Formula & Space group & System & Theory & Remark & Result & experiment \\
\hline
β-silicon nitride & - & (10$\bar{1}$0) biaxial strain, ε = +1% & HSE06@PBE & - & calculated smallest valence-to-conduction band gap at the same k-point 5.888 eV & unstrained Si3N4 (γ, spinel, Fd-3m): band gap = 5.05 eV (direct) \\
GaIn$_2$N$_3$ & P3m1 & - & GGA-PBE & - & calculated energy gap 0.24 eV & - \\
Al$_5$Cu & R$\bar{3}$c & - & GGA-PBE & - & mean atomic volume 15.8 Å³ per atom & - \\
ordered GaP$_{0.5}$As$_{0.5}$ & R3m & - & LDA & - & calculated energy gap 1.02 eV & GaP0.5As0.5 (alloy, F-43m): band gap = 2.0 eV (300 K) \\
CdAg$_2$ & I4/mmm & (001) biaxial strain, ε = +0.75% & GGA-PBEsol & without LO-TO splitting & highest-frequency Γ mode without LO–TO splitting 137 1/cm & - \\
Fe$_2$NO$_5$ & I4$_1$/amd & - & CHGNet 0.3.0 (machine-learned potential) & - & lowest Γ-point phonon frequency excluding acoustic modes (imaginary reported as negative) -108.9 1/cm & - \\
AlNiCu & Pmmm & - & PET-OMat-S (machine-learned potential) & - & enthalpy of formation -0.16 eV/atom & - \\
cadmium(II) chloride & R$\bar{3}$m & - & rVV10 & - & crystal density 4.018 g/cm^3; mean nearest-neighbour distance 2.678 Å; lattice constant a 3.894 Å; c-axis length 17.31 Å; avg. NN distance at the Cd site (6 neighbors) 2.678 Å & density = 4.05 g/cm³ (given as relative density), a = 3.845, c = 17.457 Å (CdCl2 type) \\